First-principles data

Ba2Zn2Sn (C2/c) by HISS → theoretical bandgap 0.00 eV
Cd3BeS2Te2 (Pm), (001) plane strained biaxially by -1.5% by LC-ωPBE → theoretical bandgap 6.09 eV
hexagonal HgO by DD-PBE0 → theoretical bandgap 2.79 eV [experiment: HgO (Pnma): band gap 1.9 eV (powder)]
BiSF (P3m1) by HSE06+D3(BJ) → theoretical bandgap 2.15 eV